Q: What does PET-MAD-S 1.6+D3(BJ) (machine-learned potential) give for tetragonal CsNa₂CuO₂ (I4/mmm)?
A: The volume is 17.2 Å³ per atom.

Q: What does PET-MAD-S 1.6 (machine-learned potential) give for Ga2AlN3 (P3m1) (+3% uniaxial strain along [0001])?
A: The volume is 11.3 Å³ per atom.

Task: estimate the GFN1-xTB (tight binding) result for In8NP7 (P-4m2).
Answer: volume 25.3 Å³ per atom

Task: estimate the DFT (r2SCAN) result for tetragonal La₂Rh₄NiPdB₂ (I4/mmm) (uniaxial [001] strain of -3%).
Answer: volume 15.1 Å³ per atom

Q: What does HSEsol give for orthorhombic GaAlBAs₃ (Imm2)?
A: The volume is 19.2 Å³ per atom.

Q: What does SCAN+rVV10 give for orthorhombic Al₃As₂Sb (Imm2) (biaxially strained by +3% in the (010) plane)?
A: The volume is 25.8 Å³ per atom.

Q: What does DFT (r2SCAN) give for tetragonal LaCuZnGa₂ (I-4m2)?
A: The volume is 18.9 Å³ per atom.

Task: estimate the DFT (r2SCAN) result for MgZn3Si2S8 (R-3m).
Answer: volume 18.1 Å³ per atom

Q: What does GFN1-xTB (tight binding) give for orthorhombic Ga₆P₂As₃Sb (Pmm2)?
A: The volume is 24.2 Å³ per atom.

Task: estimate the revTPSS result for MgHf2Pt2 (Immm).
Answer: volume 18.3 Å³ per atom

Task: estimate the DFT (r2SCAN) result for chalcopyrite zinc tin nitride (biaxially strained by +0.5% in the (001) plane).
Answer: volume 13.5 Å³ per atom

Q: What does DFT (PBEsol) give for spinel copper(II) gallate?
A: The volume is 10.3 Å³ per atom.

Task: estimate the DFT (LDA) result for hexagonal YTiB₄ (P6/mmm).
Answer: volume 9.7 Å³ per atom

Task: estimate the optPBE-vdW result for trigonal Ga₃AlP₂Sb₂ (P3m1) (uniaxial [11-20] strain of +1%).
Answer: volume 25.8 Å³ per atom

Q: What does PET-MAD-S 1.6 (machine-learned potential) give for orthorhombic MgSnPAs (I2₁2₁2₁)?
A: The volume is 26.5 Å³ per atom.

Task: estimate the DFT (r2SCAN) result for Sn2AsTe (R-3m).
Answer: volume 27.5 Å³ per atom

Task: estimate the PET-MAD-S 1.6+D3(BJ) (machine-learned potential) result for tetragonal silicon tetrachloride (SiCl₄) (I-42m).
Answer: volume 28.7 Å³ per atom

Task: estimate the hybrid DFT (HSE06) result for rhombohedral Sb₃Se₂ (R-3m) (biaxially strained by -3.6% in the (0001) plane).
Answer: volume 27.1 Å³ per atom

Task: estimate the r2SCAN+rVV10 result for Hg2C2P3N (P21).
Answer: volume 21.8 Å³ per atom

Q: What does DFT (r2SCAN) give for trigonal InAl₂N₃ (P3m1) (biaxially strained by +1.5% in the (10-10) plane)?
A: The volume is 12.3 Å³ per atom.

Q: What does DFT (PBEsol) give for In4AlGaP2As4 (Cm) (-1.5% biaxial strain in the (001) plane)?
A: The volume is 24.9 Å³ per atom.

Q: What does SCAN give for tetragonal BaAl₃Si (I4mm)?
A: The volume is 22.3 Å³ per atom.

Q: What does DFT (r2SCAN) give for orthorhombic barium magnesium fluoride (BaMgF₄) (Cmc2₁)?
A: The volume is 14.5 Å³ per atom.
In experiments on it, the volume is 14.53 Å³/atom (250 K, diffraction).

Q: What does AM05 give for orthorhombic SrN₆ (Fddd) (under 7.5 GPa pressure)?
A: The volume is 13.1 Å³ per atom.

Task: estimate the hybrid DFT (HSE06) result for hexagonal vanadium disilicide (uniaxial [11-20] strain of +2.4%).
Answer: volume 12.6 Å³ per atom
Measurements on unstrained VSi2 (P6422) find a volume of 12.82 Å³/atom (diffraction).

Q: What does hybrid DFT (HSE06) give for trigonal Cd₂OTe (P3m1) (under 1 GPa pressure)?
A: The volume is 24.1 Å³ per atom.

Task: estimate the DFT (PBEsol) result for rhombohedral ordered PbSe₀.₈Te₀.₂ (R-3m).
Answer: volume 29.3 Å³ per atom

Q: What does hybrid DFT (HSE06) give for rhombohedral ordered Hg₀.₂Zn₀.₈Te (R3m) (under 0.5 GPa pressure)?
A: The volume is 29.9 Å³ per atom.

Q: What does hybrid DFT (HSE06) give for orthorhombic Ca₂PF (Pmmn) (biaxially strained by +2% in the (001) plane)?
A: The volume is 21.9 Å³ per atom.

Q: What does HSEsol give for orthorhombic Zr₂TiNb₆ (Fmmm) (under 3 GPa pressure)?
A: The volume is 18.1 Å³ per atom.

Q: What does SevenNet-0 (machine-learned potential) give for MgIrZn2 (P4/mmm)?
A: The volume is 14.8 Å³ per atom.

Q: What does DFT (r2SCAN) give for tetragonal RuCo₂NiSi₈ (P4/mmm)?
A: The volume is 13.2 Å³ per atom.